Simulation summary

When rhombohedral CsKCo2O5 in R-3m is calculated with r2SCAN+U, the crystallographic density D_x is 3.97 g/cm³.
We ran DFT (r2SCAN) on rhombohedral Hf4Os5Sn in R-3m and found that its crystallographic density D_x is 17.45 g/cm³, its formation energy ΔE_cp relative to the most competing phases is 12 meV atom⁻¹ and its cohesion energy is 7.54 eV/atom.
We ran HSE06+D3 on cubic spinel ZnIn2S4 and found that its ΔE_f is -0.81 eV/atom.
When Ru3P in I-4 is calculated with DFT (r2SCAN), the total magnetic moment per atom is 0.00 μB per atom.
We ran r2SCAN+U on orthorhombic Mg4Ni2PtO8 in Pmmm and found that its total magnetic moment per atom is 0.00 μB per atom.
When orthorhombic TaV3B4 in Pmm2 is calculated with DFT (PBE), the total magnetic moment per atom is 0.00 μB per atom.
When Ti6AlGeH2 in Fm-3m is calculated with DFT (PBEsol), the ΔE_f is -0.47 eV/atom.
We ran r2SCAN+rVV10 on tetragonal Ca2SbCl in I41/amd and found that its crystallographic density D_x is 3.38 g/cm³, its formation energy ΔE_cp relative to the most competing phases is 73 meV atom⁻¹ and its cohesion energy is 3.93 eV/atom.
We ran r2SCAN+U on monoclinic La2MgVO6 in P21/c and found that its crystallographic density D_x is 6.22 g/cm³ and its formation energy ΔE_cp relative to the most competing phases is -26 meV atom⁻¹.
When monoclinic Si2B2O7 in C2 is calculated with DFT (r2SCAN), the ΔE_f is -2.78 eV/atom.
When monoclinic ThGe2O6 in C2/m is calculated with hybrid DFT (HSE06), the theoretical lowest direct bandgap is 5.74 eV.
We ran DFT (r2SCAN) on tetragonal K2CoF5 in P4/mmm and found that its theoretical lowest direct bandgap is 1.12 eV.
When rhombohedral LiBiS2 in R-3m is calculated with r2SCAN+rVV10, the total magnetic moment per atom is 0.00 μB per atom.
We ran HSEsol on monoclinic MgBe4TeSe4 in P21 and found that its ΔE_f is -0.92 eV/atom.
When Rb4I3Br in Pm-3m is calculated with the RPA on the volume (on PBEsol's orbitals), the RPA atomic volume is 46.99 Å^3/atom.
We ran PBE+D3 on monoclinic C4O2N4S2 in C2/m and found that its crystallographic density D_x is 1.92 g/cm³.
We ran DFT (r2SCAN) on cubic NaSrFe2O6 in Fm-3m and found that its crystallographic density D_x is 4.98 g/cm³, its formation energy ΔE_cp relative to the most competing phases is 72 meV atom⁻¹, its cohesion energy is 4.74 eV/atom and its density of states at the Fermi level is 0.27 per eV per atom.
When orthorhombic VRuPt in Imm2 is calculated with DFT (r2SCAN), the crystallographic density D_x is 13.74 g/cm³, the cohesion energy is 5.82 eV/atom and the density of states at the Fermi level is 1.12 per eV per atom.
When tetragonal Eu2PdTl in P4/mmm is calculated with r2SCAN+U, with Eu²⁺ and U = 5 eV, the r2SCAN+U band gap including 4f electrons is 0.00 eV.
When monoclinic Pt2IrSi in C2/m (ISPIN = 1) is calculated with DFT (r2SCAN), the ΔE_f is -0.44 eV/atom.
When ErSF in Pnma is calculated with DFT (PBE), the volume is 19.4 Å^3/atom. Experiment gives ErSF (P4/nmm) a volume of 15.94 Å³/atom (diffraction).
When orthorhombic Cu2SiTe3 in Imm2 is calculated with r2SCAN+rVV10, the ΔE_f is -0.09 eV/atom.
When tetragonal LiCuAs in P4/nmm is calculated with r2SCAN+rVV10, the crystallographic density D_x is 5.01 g/cm³, the formation energy ΔE_cp relative to the most competing phases is 116 meV atom⁻¹, the cohesion energy is 3.25 eV/atom and the density of states at the Fermi level is 0.48 per eV per atom.
We ran r2SCAN+U on tetragonal Ba3MnO5 in I4/mcm and found that its crystallographic density D_x is 5.83 g/cm³.